Computed values

lutetium scandium molybdenum nitride LuSc3Mo2N6 (C222) / HSE06 / theoretical band gap 1.11 eV
barium zinc zirconium sulfide Ba2ZnZrS5 (I4/mmm) / r2SCAN / theoretical band gap 1.24 eV
Ag2Cu3O4 (C2/m) / r2SCAN+U / theoretical band gap 0.00 eV
P2O3F4 (C2/c) / r2SCAN / theoretical band gap 6.64 eV
nickel sulfide NiS (P63/mmc) / HSE06 / theoretical band gap 1.90 eV [experiment: NiS (hexagonal NiAs-type, low-temperature phase, P63/mmc): band gap 0.15 eV (single crystal, optical reflectivity)]
β-Ca3N2 / HSE06 / theoretical band gap 1.72 eV [experiment: Ca3N2 (α, anti-bixbyite, Ia-3): band gap 1.55 eV]
K7Mg3Os2Ta2O12F9 (P4/nmm) / HSE06 / theoretical band gap 1.20 eV
Ca5Bi3 (P63/mcm) / r2SCAN+rVV10 / theoretical band gap 0.00 eV
Ag4Fe2InAlO8 (C2/m) / HSE06 / theoretical band gap 2.27 eV
thorium copper antimonide ThCu5Sb3 (Pm) / r2SCAN+rVV10 / theoretical band gap 0.00 eV
strontium manganese oxide Sr4MnO6 (R-3c) / r2SCAN+U / theoretical band gap 2.78 eV
LuMnAsTe (P4/nmm) / HSE06 / theoretical band gap 0.00 eV
Ag4RuO5 (P-1) / r2SCAN / theoretical band gap 0.05 eV
PtGeO3 (C2/c) / r2SCAN / theoretical band gap 0.00 eV
niobium nitride Nb3N2 (P-31m) / r2SCAN / theoretical band gap 0.00 eV
Sr6CaTa4V2O21 (C2) / r2SCAN / theoretical band gap 0.76 eV
FeIn2SiSe6 (C2) / r2SCAN+rVV10 / theoretical band gap 0.66 eV
magnesium gallium titanium oxide MgGa2TiO6 (P-1) / r2SCAN+rVV10 / theoretical band gap 3.32 eV
Fe3ReO8 (P1) / HSE06 / theoretical band gap 2.41 eV
S (P3121) / HSE06 / theoretical band gap 3.02 eV [experiment: S (Fddd): band gap 2.6 eV (300 K)]
MgGeAs2 (P41212) / HSE06 / theoretical band gap 1.41 eV
NiPd2F6 (P21/c) / r2SCAN+U / theoretical band gap 1.61 eV
yttrium aluminum sulfide YAl3S6 (I41/acd) / r2SCAN+rVV10 / theoretical band gap 1.80 eV
Fe2GeO5 (I41/amd) / HSE06 / theoretical band gap 2.61 eV
mercury cadmium telluride HgCd3Te4 (I-42m) / G0W0 with spin-orbit coupling / theoretical band gap 1.01 eV [experiment: Cd0.75Hg0.25Te (alloy, F-43m): optical gap 1.15 eV (film, electrodeposited as x = 0.72, annealed at 300 C with Hg loss, optical absorption)]
magnesium boride MgB7 (Imma) / HSE06 / theoretical band gap 2.16 eV [experiment: band gap 1.9 eV (single crystal, UV-vis spectroscopy)]
MoMn3Al2Ge2 (P-4m2) / r2SCAN / theoretical band gap 0.00 eV
cadmium beryllium chromium sulfide Cd3BeCr8S16 (P63mc) / HSE06 / theoretical band gap 1.86 eV
Cu4I3Br (I-42m) / HSE06 / theoretical band gap 2.53 eV
Tl2RaGeTe4 (P21/c) / HSE06 / theoretical band gap 1.58 eV
magnesium bismuth arsenide Mg6Bi3As (P-3m1) / HSE06 / theoretical band gap 0.54 eV
barium vanadium selenide Ba2V2Se5 (Pbam) / r2SCAN / theoretical band gap 0.20 eV